DFT results

Task: estimate the r2SCAN result for Ti4WC4 (space group I4/m).
Answer: formation energy -0.9 eV atom⁻¹

Q: What does PET-OMat-S (machine-learned potential) give for Sn3Pb3Si2 (space group P3m1) (+1% biaxial strain in the (0001) plane)?
A: The total energy per atom referenced to zero strain is 1.340 meV/atom and the mean biaxial stress (tension positive) is 0.638 GPa.

Q: What does HISS+SOC give for W2Si (space group P-3m1)?
A: The average DOS within approximately ±0.2 eV of the Fermi level is 0.481 states/eV per atom and the mean carrier speed at the Fermi energy is 7.106 10⁵ m/s.

Task: estimate the HSE06 result for ScTiIrGa (space group P4mm).
Answer: theoretical energy gap 0.0 eV

Task: estimate the r2SCAN result for Zr4AlGe (space group I422).
Answer: theoretical density 6.284 g/cm^3, ⟨dNN⟩ 2.827 Å, a-axis lattice constant 6.737 Å, c-axis length 5.408 Å and average distance from the Zr site to its 15 nearest neighbors 3.272 Å

Q: What does HSE06+D3 give for GeF4 (space group I-43m)?
A: The theoretical density is 3.006 g/cm^3, the ⟨dNN⟩ is 1.690 Å, the a-axis lattice constant is 5.476 Å and the average distance from the Ge site to its 4 nearest neighbors is 1.690 Å.
In experiments on it, the density is 3.148 g/cm³ (solid) and a = 5.485 Å (cubic, 213 K).

Q: What does SevenNet-0 (machine-learned potential) give for KAuGe2 (space group P4/mmm)?
A: The mean atomic volume is 40 Å^3/atom.

Q: What does r2SCAN give for L12 Ag3Mg?
A: The lowest zone-centre optic mode frequency (negative when imaginary) is 100.5 1/cm.

Task: estimate the HSE06 result for Ti5NbN6 (space group P-3m1).
Answer: theoretical energy gap 0.0 eV

Task: estimate the HSE06 result for K2Ag2TiSe4 (space group C222).
Answer: theoretical smallest valence-to-conduction band gap at the same k-point 2.362 eV and harmonic mean of the directional hole effective masses 0.659 m0

Q: What does LDA give for Au3TaS4 (space group P-43m)?
A: The conduction-band effective mass is 0.21 m0.

Q: What does PET-OMat-S (machine-learned potential) give for ZrTiAl2 (space group P4/mmm)?
A: The max. Γ phonon freq. (computed cell) is 301.3 1/cm.

Task: estimate the PET-OMAD-S (machine-learned potential) result for MgCd2O3 (space group P-3m1).
Answer: isotropic shear modulus μ (Hill approximation) 61.13 GPa, E_Hill 160.4 GPa, elastic stiffness coefficient c11 224.9 GPa, elastic stiffness coefficient c12 93.39 GPa, elastic stiffness coefficient c13 100.5 GPa and elastic stiffness coefficient c33 242.2 GPa

Task: estimate the SevenNet-l3i5 (machine-learned potential) result for Na2Te5 (space group C2/m).
Answer: formation energy -0.4 eV atom⁻¹

Task: estimate the PBEsol result for Cd3Zn2S4Te (space group Imm2).
Answer: bulk modulus B0 60 GPa

Q: What does LDA give for TiIr3 (space group R-3m)?
A: The mean atomic volume is 14 Å^3/atom.
Experiment gives TiIr3 (Pm-3m) a volume of 14.21 Å³/atom (diffraction).

Q: What does PBEsol give for Ge7Sb (space group R3m) (remark: doubtful)?
A: The average DOS within approximately ±0.4 eV of the Fermi level is 0.541 states/eV per atom.

Task: estimate the PBEsol+SOC result for Ba2Ta2Se2OF2 (space group I4/mmm).
Answer: average DOS within approximately ±0.2 eV of the Fermi level 0.409 states/eV per atom

Task: estimate the HSE12s result for Ti2PdAl3 (space group R-3m) (on the lattice of Zr2PdAl3).
Answer: average DOS within approximately ±0.2 eV of the Fermi level 0.319 states/eV per atom, DOS spin polarization near EF -35.63 % and largest atomic spin magnetic moment 1.285 μB

Q: What does r2SCAN give for Zn2SbTe (space group Amm2) (on the lattice of Cu2SbTe)?
A: The average DOS within approximately ±0.2 eV of the Fermi level is 0.378 states/eV per atom, the mean carrier speed at the Fermi energy is 7.167 10⁵ m/s, the isotropically averaged Drude plasma energy is 5.577 eV and the directionally averaged resistivity–mean free path product is 15.03 10⁻¹⁶ Ω m².

Q: What does PBEsol give for InGa2AlAs4 (space group C2/m)?
A: The formation energy is -0.1 eV atom⁻¹.

Q: What does r2SCAN give for SnGe6Si (space group I-4) (+3% biaxial strain in the (001) plane)?
A: The mean atomic volume is 25 Å^3/atom.

Task: estimate the GW (G0W0 from r2SCAN) result for Pb5STe4 (space group R3m).
Answer: theoretical smallest valence-to-conduction band gap at the same k-point 1.627 eV

Q: What does r2SCAN+rVV10 give for Zr2SnSe3Te3 (space group P3m1) (on the lattice of Zr2TiSe3Te3)?
A: The average DOS within approximately ±0.2 eV of the Fermi level is 0.231 states/eV per atom.